Computed values

Crystal & Space group & Case & Method & Remark & Result & experiment \\
\hline
AlB2-type MnB2 & P6/mmm & - & BLYP & - & E_f -0.20 eV atom⁻¹ & formation enthalpy = -94.1 kJ/mol (hexagonal, 298.15 K) \\
orthorhombic perovskite NdScO3 & - & - & r2SCAN & - & bulk modulus 174 GPa & - \\
rock salt HfC & Fm-3m & - & vdW-DF2 & - & polycrystalline shear modulus G 166 GPa; polycrystalline Young's modulus E 397 GPa; Poisson's ratio of a randomly oriented polycrystal 0.195; elastic tensor component C11 445 GPa; elastic tensor component C12 103 GPa; elastic tensor component C13 103 GPa & shear modulus = 179 GPa (ceramic, 298 K, self-bonded sintered compact), Young's modulus = 424.4 GPa (NaCl type, 298 K, sample density 11.94 g/cm3, not fully dense), Poisson's ratio = 0.18 (298 K), C11 = 500 GPa, C12 = 114 GPa (B1 NaCl, 298 K) \\
Ba3Ho2P4S16 & Pbcn & on the r2SCAN structure & an optimally tuned hybrid & 4f levels left out & calculated smallest direct band-gap energy Eg,dir 4.27 eV & - \\